Simulation summary

We ran PBE on monoclinic NaGd₂F₇ (C2/m, No. 12) and found that its density is 5.78 g/cm³, its energy above competing phases is 62 meV/atom and its cohesive energy is 5.39 eV/atom.
In experiments on NiO(OH) (β), the density is 4.62 g/cm³ (powder, X-ray diffraction). We ran r2SCAN on orthorhombic nickel oxyhydroxide (Cmc2₁, No. 36) and found that its density is 4.65 g/cm³ and its cohesive energy is 4.20 eV/atom.
We ran r²SCAN+rVV10 on hexagonal cesium copper trichloride (P6₁22, No. 178) and found that its formation energy is -1.47 eV/atom.
In the lab, K2PdP2 (Cmcm) shows a density of 3.142 g/cm³ (K2PdAs2 type, X-ray). When orthorhombic K₂PdP₂ (Cmcm, No. 63) is calculated with r2SCAN, the density is 3.10 g/cm³ and the cohesive energy is 3.15 eV/atom.
We ran G₀W₀@r²SCAN on orthorhombic calcium sulfate (Cmce, No. 64) and found that its calculated excess of the least direct gap over the band gap by G0W0, before the exciton is 0.30 eV.
When tetragonal MnPt₂Zn (P4/mmm, No. 123) is calculated with r2SCAN, the volume is 14.5 Å³/atom.
We ran an optimally tuned hybrid with spin-orbit coupling on tetragonal BiHfO₃Br (P4/nmm, No. 129) and found that its calculated band gap is 3.90 eV.
We ran r²SCAN+rVV10 on monoclinic SiBrF₃ (P2₁, No. 4) and found that its density is 2.93 g/cm³, its energy above competing phases is 16 meV/atom and its cohesive energy is 4.55 eV/atom.
When LuCo2Si2 (I4/mmm) is calculated with r2SCAN, the net magnetic moment is 0.00 μB/atom.
Experiment gives Ba2CaCuFe2F14 (C2/c) a volume of 13.65 Å³/atom (diffraction). We ran r²SCAN+U on monoclinic Ba₂CaCuFe₂F₁₄ (C2/c, No. 15) and found that its volume is 13.7 Å³/atom.
When orthorhombic Rb₁₀Li₄Fe₅O₂₀ (Cmc2₁, No. 36) is calculated with r²SCAN+U (remark: the magnetic order is undecided), the net magnetic moment is 0.26 μB/atom.
We ran r²SCAN+U on monoclinic BeFe₂(TeO₃)₄ (Cc, No. 9) and found that its shear modulus is 27.1 GPa and its Young's modulus is 64.5 GPa.
We ran r2SCAN on triclinic CuMnF₆ (P1̄, No. 2) and found that its formation energy is -2.35 eV/atom.
We ran r2SCAN on hexagonal V₂SiB₂ (P6₃/mmc, No. 194) and found that its volume is 10.3 Å³/atom.
We ran r2SCAN on tetragonal ZnThSnBr₈ (I4̄, No. 82) and found that its formation energy is -1.37 eV/atom.
When ThFe2Si2 (Fmmm) (no spin) is calculated with r2SCAN, the volume is 15.8 Å³/atom.